Relaxed structures from a DFT study of Ru on Zr's site in ZrO2 (Pca21)

They can include metastable forms and reference structures, such as a clean host or a free molecule. Learned potentials proposed many of the starting structures, and made any amorphous part.

A periodic cell (O64RuZr31, charge -4), relaxed in DD-RSH-CAM with forces of up to 0.13 eV/Å left:
96
Lattice="10.5722 0 0 5.2861 -10.1442 0 5.2861 0 -10.1948" pbc="T T T"
Zr 18.675 -6.258 -10.165
Zr 13.364 -6.242 -10.179
Zr 16.031 -3.863 -10.16
Zr 8.085 -1.168 -10.158
Zr 13.389 -1.197 -10.15
O 11.962 -0.203 -8.957
O 19.827 -10.075 -8.879
O 14.674 -10.013 -8.95
O 12.011 -5.249 -8.899
O 17.293 -5.248 -8.875
O 9.364 -4.898 -8.898
O 14.667 -4.932 -8.905
O 6.807 -0.281 -8.783
O 16.569 -7.949 -8.448
O 8.63 -7.271 -8.377
O 13.919 -7.311 -8.431
O 5.992 -2.87 -8.384
O 11.295 -2.873 -8.402
O 8.679 -2.272 -8.368
O 13.948 -2.301 -8.413
O 11.289 -7.929 -7.909
Zr 18.375 -9.004 -7.741
Zr 15.689 -6.289 -7.652
Zr 10.384 -1.21 -7.665
Zr 5.136 -1.119 -7.695
Zr 12.973 -8.955 -7.638
Zr 7.749 -3.905 -7.592
Zr 13.031 -3.9 -7.618
Zr 10.335 -6.283 -7.549
O 9.129 -9.966 -6.371
O 14.403 -10.013 -6.42
O 14.362 -4.927 -6.369
O 11.781 -0.187 -6.429
O 6.387 -5.227 -6.341
O 11.721 -5.229 -6.316
O 9.03 -4.946 -6.311
O 6.463 -0.175 -6.307
O 17.797 -7.939 -6.028
O 15.104 -7.317 -5.933
O 7.199 -2.832 -5.852
O 4.553 -2.217 -5.858
O 9.854 -2.228 -5.853
O 12.494 -2.851 -5.845
O 9.814 -7.254 -5.7
O 12.57 -7.984 -5.648
Zr 16.069 -8.947 -5.184
Zr 10.753 -8.932 -5.082
Zr 13.404 -6.253 -5.052
Zr 8.092 -1.163 -5.1
Zr 13.409 -1.18 -5.098
Zr 7.981 -6.387 -4.957
Zr 5.445 -3.866 -5.045
Zr 10.722 -3.865 -5.027
O 9.425 -10.025 -3.863
O 14.674 -9.93 -3.903
O 12 -0.104 -3.896
O 6.255 -7.604 -3.758
O 12.06 -5.225 -3.783
O 6.842 -5.06 -3.832
O 9.434 -4.908 -3.769
O 14.709 -4.929 -3.814
O 6.77 -0.154 -3.797
O 13.971 -7.269 -3.289
O 6.015 -2.788 -3.29
O 11.326 -2.828 -3.29
O 3.368 -2.219 -3.308
O 8.682 -2.201 -3.342
O 11.298 -7.934 -3.245
O 8.69 -7.287 -3.22
Zr 7.607 -8.937 -2.474
Zr 13.082 -8.941 -2.548
Zr 10.411 -6.267 -2.516
Zr 13.062 -3.865 -2.509
Zr 7.798 -3.825 -2.524
Zr 5.121 -1.142 -2.536
Zr 10.419 -1.069 -2.512
Zr 5.143 -6.425 -2.433
O 14.282 -10.087 -1.339
O 9.139 -9.919 -1.278
O 6.471 -5.205 -1.274
O 3.836 -4.869 -1.255
O 1.393 -0.427 -1.305
O 6.45 -0.151 -1.28
O 11.758 -5.242 -1.244
O 9.113 -4.89 -1.25
Ru 5.446 -8.914 -1.008
O 7.185 -7.824 -0.788
O 9.852 -2.233 -0.76
O 12.5 -7.936 -0.748
O 4.491 -7.176 -0.704
O 9.858 -7.248 -0.718
O 1.957 -2.936 -0.675
O 7.186 -2.854 -0.739
O 4.557 -2.203 -0.749
Zr 10.709 -8.96 -0.029
Zr 5.422 -3.897 0.001

A periodic cell (O64RuZr31, charge -3, net moment 3 μB), relaxed in DD-RSH-CAM:
96
Lattice="10.5722 0 0 5.2861 -10.1442 0 5.2861 0 -10.1948" pbc="T T T"
Zr 13.344 -6.305 -10.176
Zr 10.717 -3.871 -10.183
Zr 16.033 -3.913 -10.163
Zr 13.403 -1.187 -10.185
Ru 10.903 -8.474 -9.748
O 19.858 -10.057 -8.88
O 14.669 -10.012 -8.942
O 12.033 -5.255 -8.875
O 17.321 -5.265 -8.901
O 14.688 -4.953 -8.904
O 9.385 -4.928 -8.934
O 11.989 -0.201 -8.947
O 6.78 -0.266 -8.822
O 16.581 -7.965 -8.389
O 8.674 -7.309 -8.384
O 13.891 -7.318 -8.375
O 6.021 -2.894 -8.38
O 11.32 -2.879 -8.397
O 8.687 -2.266 -8.404
O 13.975 -2.293 -8.405
Zr 18.373 -9.016 -7.693
Zr 5.146 -1.163 -7.682
Zr 10.408 -1.218 -7.671
Zr 13.043 -9.006 -7.591
O 11.201 -8.142 -7.609
Zr 10.412 -6.3 -7.586
Zr 15.712 -6.291 -7.639
Zr 7.781 -3.903 -7.647
Zr 13.078 -3.911 -7.625
O 9.165 -9.985 -6.364
O 14.45 -10.029 -6.392
O 6.474 -5.262 -6.363
O 9.132 -4.945 -6.382
O 14.426 -4.931 -6.364
O 11.806 -0.199 -6.42
O 11.788 -5.275 -6.328
O 6.534 -0.274 -6.301
O 7.255 -7.957 -5.881
O 15.174 -7.304 -5.873
O 9.88 -2.251 -5.867
O 4.583 -2.238 -5.859
O 7.247 -2.907 -5.839
O 12.52 -2.881 -5.837
O 9.871 -7.212 -5.68
O 12.652 -8.044 -5.609
Zr 16.063 -8.987 -5.135
Zr 10.804 -8.937 -5.146
Zr 8.099 -6.297 -5.059
Zr 5.479 -3.887 -5.087
Zr 10.759 -3.893 -5.061
Zr 8.121 -1.218 -5.079
Zr 13.425 -1.2 -5.101
Zr 13.423 -6.277 -5.048
O 14.722 -9.999 -3.859
O 12.051 -0.148 -3.898
O 9.43 -9.999 -3.85
O 6.796 -5.204 -3.808
O 12.065 -5.231 -3.796
O 9.425 -4.923 -3.807
O 14.716 -4.933 -3.823
O 6.78 -0.18 -3.791
O 6.037 -7.918 -3.403
O 11.288 -7.953 -3.258
O 8.666 -7.294 -3.284
O 13.961 -7.285 -3.289
O 11.305 -2.853 -3.291
O 6.022 -2.841 -3.314
O 8.679 -2.266 -3.34
O 3.378 -2.219 -3.31
Zr 7.747 -8.987 -2.551
Zr 5.148 -1.169 -2.552
Zr 13.076 -8.965 -2.538
Zr 5.145 -6.309 -2.512
Zr 10.404 -6.298 -2.529
Zr 7.787 -3.877 -2.52
Zr 13.056 -3.863 -2.519
Zr 10.433 -1.154 -2.479
O 1.372 -0.333 -1.379
O 8.992 -0.026 -1.403
O 9.157 -9.935 -1.28
O 11.764 -5.258 -1.263
O 6.448 -5.19 -1.255
O 9.101 -4.931 -1.26
O 3.83 -4.84 -1.277
O 6.44 -0.155 -1.273
O 7.24 -7.812 -0.954
O 4.477 -7.199 -0.864
O 7.196 -2.847 -0.759
O 4.561 -2.199 -0.763
O 12.5 -7.958 -0.734
O 9.871 -7.272 -0.708
O 1.936 -2.914 -0.706
O 9.87 -2.266 -0.743
Zr 10.732 -8.968 -0.008
Zr 13.426 -6.274 -0.02
Zr 2.776 -1.157 -0.023

A periodic cell (O64RuZr31, charge +4, net moment 2 μB), relaxed in HSE06 with forces of up to 0.25 eV/Å left:
96
Lattice="10.5722 0 0 5.2861 -10.1442 0 5.2861 0 -10.1948" pbc="T T T"
Zr 10.755 -3.958 -10.191
Zr 16.031 -8.916 -10.132
Zr 18.549 -6.25 -10.09
Zr 13.482 -6.121 -10.14
Zr 8.215 -1.312 -10.076
Ru 10.925 -8.967 -9.991
O 20.208 -9.929 -9.162
O 14.805 -10.025 -8.877
O 12.013 -5.255 -8.86
O 17.289 -5.207 -8.881
O 9.362 -4.875 -8.89
O 14.66 -4.86 -8.898
O 6.873 -0.087 -8.916
O 12.167 -0.076 -8.86
O 11.356 -7.966 -8.575
O 13.978 -7.306 -8.453
O 11.378 -2.811 -8.498
O 16.635 -7.832 -8.408
O 8.725 -7.275 -8.391
O 6.094 -2.807 -8.436
O 14.001 -2.148 -8.391
O 8.742 -2.218 -8.331
Zr 13.226 -8.968 -7.572
Zr 15.691 -6.223 -7.587
Zr 10.382 -6.142 -7.562
Zr 7.772 -3.866 -7.602
Zr 13.063 -3.826 -7.611
Zr 5.177 -1.236 -7.604
Zr 10.527 -1.212 -7.572
Zr 18.306 -8.837 -7.535
O 9.164 -9.958 -6.477
O 9.151 -4.893 -6.361
O 6.54 -0.149 -6.388
O 14.467 -9.978 -6.341
O 6.492 -5.225 -6.345
O 11.768 -5.181 -6.32
O 14.402 -4.895 -6.346
O 11.786 -0.117 -6.282
O 12.447 -7.872 -5.964
O 9.818 -7.297 -5.902
O 15.103 -7.303 -5.858
O 7.183 -2.849 -5.856
O 12.458 -2.781 -5.901
O 4.562 -2.188 -5.862
O 7.171 -7.906 -5.776
O 9.857 -2.206 -5.837
Zr 10.754 -8.949 -5.13
Zr 13.355 -6.253 -5.072
Zr 8.11 -6.237 -5.081
Zr 5.436 -3.857 -5.081
Zr 8.082 -1.187 -5.105
Zr 13.374 -1.163 -5.097
Zr 15.987 -8.946 -5.016
Zr 10.741 -3.84 -5.024
O 9.35 -9.95 -3.858
O 14.623 -9.989 -3.838
O 6.7 -5.265 -3.808
O 12.041 -5.235 -3.777
O 9.372 -4.93 -3.816
O 14.654 -4.89 -3.814
O 6.69 -0.2 -3.823
O 11.997 -0.209 -3.701
O 11.304 -7.906 -3.377
O 8.682 -2.289 -3.372
O 3.373 -2.237 -3.354
O 8.675 -7.281 -3.322
O 13.999 -7.322 -3.308
O 6.02 -2.878 -3.288
O 11.309 -2.886 -3.253
O 6.041 -7.95 -3.199
Zr 7.845 -8.953 -2.647
Zr 13.002 -8.978 -2.56
Zr 5.135 -6.227 -2.642
Zr 7.772 -3.913 -2.572
Zr 5.089 -1.216 -2.561
Zr 10.446 -6.258 -2.545
Zr 13.068 -3.881 -2.516
Zr 10.268 -1.233 -2.545
O 8.811 -0.106 -1.438
O 9.173 -4.858 -1.268
O 8.923 -10.036 -1.249
O 6.519 -5.414 -1.225
O 11.772 -5.226 -1.23
O 3.875 -5.138 -1.236
O 6.288 -0.155 -1.22
O 6.158 -10.082 -1.052
O 12.519 -7.904 -0.775
O 9.797 -7.308 -0.786
O 7.195 -2.948 -0.79
O 1.914 -2.811 -0.769
O 4.542 -2.331 -0.798
O 7.224 -7.937 -0.702
O 9.844 -2.201 -0.734
O 4.654 -7.771 -0.603
Zr 10.751 -3.844 -0.009
Zr 7.986 -1.262 -0.011

A periodic cell (O64RuZr31, charge +3, net moment 3 μB), relaxed in HSE06 with forces of up to 0.14 eV/Å left:
96
Lattice="10.5722 0 0 5.2861 -10.1442 0 5.2861 0 -10.1948" pbc="T T T"
Zr 10.751 -3.925 -10.19
Zr 16.031 -8.934 -10.149
Zr 18.567 -6.237 -10.103
Zr 13.462 -6.108 -10.137
Zr 8.165 -1.265 -10.128
Ru 10.92 -8.991 -9.996
O 20.126 -9.923 -9.092
O 14.749 -9.997 -8.896
O 12.01 -5.248 -8.87
O 17.296 -5.214 -8.887
O 9.368 -4.879 -8.902
O 14.659 -4.859 -8.899
O 6.814 -0.136 -8.892
O 12.114 -0.105 -8.878
O 11.333 -8.015 -8.489
O 11.344 -2.829 -8.459
O 16.618 -7.865 -8.409
O 8.704 -7.262 -8.387
O 13.955 -7.287 -8.427
O 6.058 -2.828 -8.41
O 8.701 -2.198 -8.364
O 13.972 -2.146 -8.376
Zr 13.179 -8.963 -7.582
Zr 18.334 -8.882 -7.587
Zr 10.39 -6.176 -7.588
Zr 15.693 -6.238 -7.598
Zr 7.776 -3.859 -7.61
Zr 13.055 -3.83 -7.607
Zr 5.158 -1.202 -7.634
Zr 10.486 -1.197 -7.602
O 9.158 -9.961 -6.439
O 14.458 -9.976 -6.352
O 6.489 -5.23 -6.353
O 9.147 -4.905 -6.37
O 14.405 -4.897 -6.353
O 6.529 -0.163 -6.373
O 11.768 -5.202 -6.33
O 11.79 -0.145 -6.311
O 12.47 -7.897 -5.913
O 9.838 -7.293 -5.885
O 12.477 -2.819 -5.863
O 4.565 -2.191 -5.856
O 9.856 -2.212 -5.853
O 7.194 -7.924 -5.82
O 15.121 -7.293 -5.847
O 7.203 -2.862 -5.842
Zr 10.751 -8.957 -5.114
Zr 16.008 -8.955 -5.052
Zr 8.104 -6.252 -5.092
Zr 13.365 -6.252 -5.077
Zr 5.443 -3.857 -5.091
Zr 8.096 -1.186 -5.099
Zr 13.383 -1.171 -5.1
Zr 10.738 -3.85 -5.038
O 9.35 -9.954 -3.844
O 14.641 -9.979 -3.84
O 6.707 -5.26 -3.814
O 12.031 -5.245 -3.786
O 9.367 -4.927 -3.821
O 14.656 -4.889 -3.817
O 6.703 -0.197 -3.818
O 12.002 -0.209 -3.723
O 6.042 -7.94 -3.257
O 11.297 -7.918 -3.342
O 8.657 -7.287 -3.309
O 13.99 -7.304 -3.29
O 6.017 -2.876 -3.286
O 11.304 -2.889 -3.251
O 8.684 -2.261 -3.348
O 3.373 -2.229 -3.331
Zr 7.811 -8.967 -2.623
Zr 13.023 -8.975 -2.557
Zr 10.423 -6.261 -2.552
Zr 5.15 -6.229 -2.639
Zr 7.772 -3.896 -2.57
Zr 5.1 -1.203 -2.556
Zr 13.062 -3.888 -2.529
Zr 10.311 -1.206 -2.523
O 8.895 -0.046 -1.407
O 8.997 -10.009 -1.256
O 9.166 -4.863 -1.271
O 6.515 -5.354 -1.241
O 11.767 -5.244 -1.237
O 3.874 -5.108 -1.246
O 6.348 -0.153 -1.235
O 6.319 -10.143 -1.089
O 12.532 -7.911 -0.756
O 9.774 -7.313 -0.772
O 7.203 -2.918 -0.777
O 1.927 -2.843 -0.76
O 4.546 -2.291 -0.784
O 7.173 -7.904 -0.682
O 9.846 -2.214 -0.734
O 4.714 -7.713 -0.644
Zr 10.749 -3.85 -0.007
Zr 8.031 -1.23 -0.01

A periodic cell (O64RuZr31, charge +2, net moment 2 μB), relaxed in HSE06 with forces of up to 0.15 eV/Å left:
96
Lattice="10.5722 0 0 5.2861 -10.1442 0 5.2861 0 -10.1948" pbc="T T T"
Zr 16.017 -8.932 -10.159
Zr 13.411 -6.215 -10.163
Zr 10.747 -3.92 -10.187
Zr 18.549 -6.251 -10.108
Zr 8.143 -1.261 -10.127
Ru 10.959 -8.89 -10.044
O 20.118 -9.924 -9.103
O 14.744 -9.997 -8.898
O 12.001 -5.27 -8.878
O 17.281 -5.215 -8.889
O 9.352 -4.872 -8.904
O 14.646 -4.88 -8.901
O 6.818 -0.109 -8.904
O 12.1 -0.117 -8.877
O 11.309 -7.993 -8.467
O 16.62 -7.867 -8.416
O 13.957 -7.285 -8.397
O 8.689 -7.249 -8.381
O 6.054 -2.811 -8.423
O 11.337 -2.842 -8.445
O 8.697 -2.196 -8.363
O 13.973 -2.162 -8.387
Zr 5.145 -1.16 -7.678
Zr 13.17 -8.967 -7.589
Zr 18.347 -8.892 -7.609
Zr 10.38 -6.165 -7.59
Zr 15.687 -6.237 -7.603
Zr 7.763 -3.855 -7.617
Zr 13.057 -3.846 -7.623
Zr 10.484 -1.195 -7.607
O 9.155 -9.953 -6.435
O 14.458 -9.976 -6.363
O 6.48 -5.219 -6.354
O 9.136 -4.9 -6.371
O 14.4 -4.897 -6.351
O 6.52 -0.161 -6.383
O 11.764 -5.203 -6.333
O 11.794 -0.147 -6.309
O 12.476 -7.906 -5.898
O 9.839 -7.283 -5.874
O 12.484 -2.82 -5.865
O 4.565 -2.178 -5.865
O 9.859 -2.208 -5.854
O 7.2 -7.915 -5.839
O 15.126 -7.287 -5.836
O 7.205 -2.858 -5.846
Zr 10.739 -8.959 -5.111
Zr 16.021 -8.949 -5.051
Zr 8.096 -6.25 -5.087
Zr 13.362 -6.258 -5.074
Zr 5.436 -3.836 -5.094
Zr 8.093 -1.183 -5.103
Zr 13.382 -1.163 -5.09
Zr 10.741 -3.845 -5.041
O 14.642 -9.976 -3.856
O 9.353 -9.955 -3.836
O 6.708 -5.253 -3.812
O 12.033 -5.24 -3.785
O 9.37 -4.923 -3.821
O 14.659 -4.885 -3.816
O 6.704 -0.191 -3.824
O 12.007 -0.189 -3.705
O 8.677 -2.26 -3.359
O 6.02 -7.928 -3.268
O 11.286 -7.916 -3.345
O 8.637 -7.283 -3.294
O 13.976 -7.295 -3.282
O 6.011 -2.868 -3.293
O 11.303 -2.882 -3.262
O 3.369 -2.237 -3.338
Zr 13.014 -8.968 -2.562
Zr 5.149 -6.219 -2.633
Zr 7.765 -3.89 -2.554
Zr 7.776 -8.931 -2.535
Zr 10.412 -6.261 -2.547
Zr 13.055 -3.884 -2.52
Zr 5.086 -1.196 -2.549
Zr 10.312 -1.196 -2.531
O 8.878 -0.056 -1.437
O 9.003 -10.059 -1.268
O 9.122 -4.903 -1.266
O 6.474 -5.315 -1.25
O 11.744 -5.233 -1.237
O 3.841 -5.118 -1.249
O 6.343 -0.148 -1.239
O 0.98 -0.006 -1.097
O 12.516 -7.916 -0.762
O 9.818 -7.309 -0.778
O 7.193 -2.895 -0.774
O 1.91 -2.841 -0.76
O 4.529 -2.312 -0.788
O 9.829 -2.239 -0.76
O 7.227 -7.965 -0.647
O 4.652 -7.702 -0.619
Zr 10.713 -3.862 0
Zr 8.047 -1.208 -0.009

A periodic cell (O64RuZr31, charge -3, net moment 3 μB), relaxed in HSE06 with forces of up to 0.14 eV/Å left:
96
Lattice="10.5722 0 0 5.2861 -10.1442 0 5.2861 0 -10.1948" pbc="T T T"
Zr 13.338 -6.309 -10.181
Zr 16.033 -3.92 -10.179
Ru 10.915 -8.454 -9.716
O 14.644 -9.993 -8.955
O 11.971 -0.221 -8.953
O 19.861 -10.019 -8.906
O 12.011 -5.265 -8.879
O 17.298 -5.288 -8.91
O 9.36 -4.909 -8.944
O 14.661 -4.933 -8.908
O 6.752 -0.265 -8.851
O 16.569 -7.986 -8.366
O 8.663 -7.289 -8.358
O 6.006 -2.916 -8.358
O 11.307 -2.9 -8.373
O 13.96 -2.259 -8.383
O 8.672 -2.243 -8.381
O 13.885 -7.299 -8.346
Zr 18.369 -9.018 -7.705
Zr 15.707 -6.284 -7.652
Zr 7.777 -3.911 -7.66
Zr 5.143 -1.159 -7.699
Zr 10.406 -1.213 -7.686
Zr 13.044 -9.014 -7.609
O 11.181 -8.164 -7.582
Zr 10.419 -6.292 -7.604
Zr 13.077 -3.911 -7.636
O 9.18 -9.975 -6.381
O 14.475 -10.012 -6.402
O 6.502 -5.281 -6.368
O 9.156 -4.923 -6.386
O 14.452 -4.911 -6.37
O 11.829 -0.218 -6.425
O 11.817 -5.292 -6.335
O 6.555 -0.295 -6.321
O 7.268 -7.977 -5.859
O 15.186 -7.282 -5.851
O 7.261 -2.93 -5.816
O 12.531 -2.903 -5.814
O 4.596 -2.222 -5.841
O 9.893 -2.231 -5.848
O 9.888 -7.192 -5.658
O 12.666 -8.062 -5.594
Zr 10.804 -8.943 -5.166
Zr 16.063 -8.99 -5.149
Zr 8.101 -6.289 -5.071
Zr 13.424 -6.273 -5.061
Zr 5.478 -3.895 -5.098
Zr 10.76 -3.901 -5.075
Zr 8.127 -1.216 -5.092
Zr 13.424 -1.197 -5.116
O 9.402 -9.979 -3.863
O 14.692 -9.978 -3.868
O 12.022 -0.174 -3.902
O 12.036 -5.255 -3.803
O 6.766 -5.227 -3.81
O 9.394 -4.901 -3.813
O 14.689 -4.917 -3.826
O 6.753 -0.199 -3.809
O 6.02 -7.935 -3.388
O 8.647 -7.274 -3.263
O 13.941 -7.26 -3.261
O 6.009 -2.864 -3.292
O 11.293 -2.877 -3.272
O 3.367 -2.203 -3.293
O 8.668 -2.24 -3.313
O 11.274 -7.971 -3.239
Zr 7.737 -8.994 -2.564
Zr 13.074 -8.973 -2.557
Zr 5.142 -1.164 -2.569
Zr 5.143 -6.304 -2.521
Zr 10.4 -6.293 -2.542
Zr 7.784 -3.885 -2.532
Zr 13.052 -3.875 -2.536
Zr 10.435 -1.146 -2.495
O 14.304 -10.137 -1.404
O 1.382 -0.345 -1.387
O 9.181 -9.924 -1.296
O 11.791 -5.278 -1.271
O 6.477 -5.213 -1.256
O 9.124 -4.915 -1.265
O 3.856 -4.827 -1.286
O 6.465 -0.178 -1.283
O 7.254 -7.855 -0.922
O 4.511 -7.191 -0.832
O 12.516 -7.977 -0.714
O 9.886 -7.253 -0.686
O 1.95 -2.935 -0.687
O 7.211 -2.865 -0.739
O 4.573 -2.18 -0.742
O 9.882 -2.247 -0.727
Zr 10.737 -8.973 -0.024
Zr 13.43 -6.27 -0.032
Zr 5.437 -3.876 -0.001
Zr 2.779 -1.152 -0.039
Zr 8.126 -1.173 -0.01

A periodic cell (O64RuZr31, charge +4), relaxed in DD-RSH-CAM with forces of up to 0.35 eV/Å left:
96
Lattice="10.5722 0 0 5.2861 -10.1442 0 5.2861 0 -10.1948" pbc="T T T"
Zr 10.75 -3.965 -10.18
Zr 16.012 -3.849 -10.185
Zr 16.055 -8.914 -10.118
Zr 13.455 -6.195 -10.13
Zr 18.519 -6.237 -10.07
Zr 8.221 -1.324 -10.068
Ru 10.992 -8.889 -10.042
O 20.378 -9.922 -9.245
O 14.866 -10.051 -8.873
O 12.022 -5.25 -8.853
O 17.292 -5.181 -8.864
O 9.368 -4.889 -8.882
O 14.66 -4.891 -8.896
O 6.947 -0.048 -8.948
O 12.245 -0.038 -8.864
O 11.358 -7.938 -8.59
O 6.11 -2.785 -8.454
O 11.403 -2.789 -8.525
O 16.654 -7.795 -8.431
O 8.743 -7.299 -8.421
O 13.997 -7.318 -8.439
O 14.028 -2.158 -8.424
O 8.768 -2.242 -8.341
Zr 13.234 -8.97 -7.57
Zr 15.68 -6.217 -7.566
Zr 7.772 -3.854 -7.587
Zr 13.063 -3.824 -7.612
Zr 5.185 -1.255 -7.58
Zr 18.296 -8.805 -7.503
Zr 10.373 -6.136 -7.542
Zr 10.536 -1.229 -7.546
O 9.149 -9.968 -6.506
O 9.123 -4.912 -6.352
O 6.521 -0.132 -6.394
O 14.448 -9.995 -6.334
O 6.462 -5.194 -6.329
O 11.739 -5.155 -6.313
O 14.371 -4.903 -6.341
O 11.765 -0.089 -6.273
O 12.428 -7.856 -5.979
O 9.79 -7.313 -5.912
O 15.084 -7.314 -5.864
O 7.161 -2.817 -5.88
O 12.439 -2.746 -5.935
O 4.542 -2.2 -5.884
O 7.141 -7.866 -5.785
O 9.838 -2.229 -5.848
Zr 10.749 -8.942 -5.119
Zr 13.342 -6.26 -5.062
Zr 8.104 -6.239 -5.051
Zr 5.428 -3.84 -5.064
Zr 8.079 -1.187 -5.092
Zr 13.36 -1.15 -5.086
Zr 15.981 -8.931 -4.992
Zr 10.74 -3.833 -5.005
O 9.355 -9.954 -3.859
O 14.635 -10.004 -3.833
O 6.711 -5.246 -3.796
O 12.056 -5.217 -3.764
O 9.387 -4.941 -3.806
O 14.666 -4.896 -3.815
O 6.702 -0.18 -3.828
O 12.014 -0.177 -3.691
O 11.317 -7.885 -3.396
O 3.381 -2.255 -3.388
O 8.69 -2.302 -3.382
O 8.667 -7.298 -3.309
O 14.007 -7.337 -3.324
O 6.033 -2.857 -3.312
O 11.322 -2.863 -3.272
O 6.042 -7.925 -3.205
Zr 13 -8.976 -2.554
Zr 7.828 -8.949 -2.575
Zr 5.137 -6.21 -2.648
Zr 7.775 -3.912 -2.553
Zr 5.074 -1.214 -2.552
Zr 10.435 -6.266 -2.527
Zr 13.067 -3.866 -2.5
Zr 10.266 -1.237 -2.538
O 8.795 -0.118 -1.432
O 8.932 -10.117 -1.277
O 9.129 -4.904 -1.254
O 6.481 -5.398 -1.219
O 3.842 -5.173 -1.235
O 11.737 -5.208 -1.218
O 6.282 -0.147 -1.222
O 6.141 -10.061 -1.092
O 12.527 -7.885 -0.794
O 9.802 -7.343 -0.805
O 7.173 -2.935 -0.812
O 1.893 -2.802 -0.777
O 4.525 -2.38 -0.829
O 9.816 -2.233 -0.763
O 7.234 -8.052 -0.57
O 4.659 -7.808 -0.612
Zr 7.977 -1.286 -0.016

A periodic cell (O64RuZr31, charge +4), relaxed in DD-RSH-CAM with forces of up to 0.19 eV/Å left:
96
Lattice="10.5722 0 0 5.2861 -10.1442 0 5.2861 0 -10.1948" pbc="T T T"
Zr 10.739 -3.96 -10.18
Zr 13.241 -1.286 -10.192
Ru 11.033 -8.894 -10.059
Zr 16.053 -8.913 -10.12
Zr 18.545 -6.249 -10.071
Zr 13.494 -6.095 -10.113
Zr 8.2 -1.296 -10.094
O 20.288 -9.975 -9.235
O 6.928 -0.036 -8.955
O 14.833 -10.036 -8.876
O 17.31 -5.189 -8.864
O 9.378 -4.905 -8.876
O 14.681 -4.862 -8.882
O 12.201 -0.042 -8.864
O 12.032 -5.232 -8.847
O 11.351 -7.978 -8.535
O 13.979 -7.312 -8.458
O 6.11 -2.789 -8.455
O 11.397 -2.777 -8.536
O 16.635 -7.8 -8.424
O 8.735 -7.323 -8.412
O 8.753 -2.239 -8.369
O 14.01 -2.157 -8.401
Zr 13.219 -8.96 -7.563
Zr 15.679 -6.218 -7.563
Zr 7.779 -3.856 -7.588
Zr 13.053 -3.817 -7.594
Zr 5.186 -1.277 -7.552
Zr 10.513 -1.226 -7.561
Zr 18.264 -8.812 -7.497
Zr 10.377 -6.163 -7.548
O 9.14 -9.978 -6.533
O 6.519 -0.136 -6.385
O 14.438 -9.997 -6.324
O 6.461 -5.203 -6.329
O 11.732 -5.167 -6.311
O 9.114 -4.924 -6.348
O 14.37 -4.909 -6.335
O 11.748 -0.094 -6.285
O 12.433 -7.858 -5.963
O 9.789 -7.315 -5.909
O 15.079 -7.32 -5.873
O 7.15 -2.813 -5.885
O 12.425 -2.758 -5.924
O 4.533 -2.219 -5.873
O 9.82 -2.24 -5.864
O 7.134 -7.881 -5.771
Zr 10.757 -8.934 -5.123
Zr 13.341 -6.262 -5.056
Zr 5.434 -3.861 -5.056
Zr 8.082 -1.194 -5.079
Zr 13.353 -1.165 -5.107
Zr 15.965 -8.942 -4.993
Zr 8.105 -6.248 -5.043
Zr 10.728 -3.838 -5.007
O 9.357 -9.969 -3.886
O 14.638 -10.007 -3.807
O 6.709 -5.249 -3.79
O 12.053 -5.217 -3.768
O 9.386 -4.946 -3.804
O 14.664 -4.905 -3.808
O 6.701 -0.182 -3.819
O 12.007 -0.2 -3.737
O 11.324 -7.894 -3.386
O 8.694 -2.299 -3.37
O 3.376 -2.249 -3.383
O 8.686 -7.308 -3.319
O 14.012 -7.34 -3.316
O 6.033 -2.858 -3.312
O 11.309 -2.868 -3.262
O 6.053 -7.929 -3.214
Zr 7.837 -8.995 -2.658
Zr 5.134 -6.224 -2.635
Zr 7.778 -3.904 -2.559
Zr 5.08 -1.216 -2.554
Zr 13.011 -8.985 -2.54
Zr 10.444 -6.273 -2.526
Zr 13.063 -3.868 -2.505
Zr 10.285 -1.226 -2.495
O 8.81 -0.113 -1.398
O 8.944 -10.064 -1.279
O 9.161 -4.869 -1.261
O 6.501 -5.412 -1.21
O 3.853 -5.151 -1.231
O 11.759 -5.217 -1.218
O 6.287 -0.152 -1.223
O 6.237 -10.084 -1.126
O 12.523 -7.891 -0.786
O 9.8 -7.315 -0.782
O 7.167 -2.947 -0.809
O 1.898 -2.801 -0.784
O 4.523 -2.356 -0.829
O 7.259 -7.918 -0.711
O 9.813 -2.225 -0.731
O 4.707 -7.754 -0.615
Zr 10.754 -3.834 0
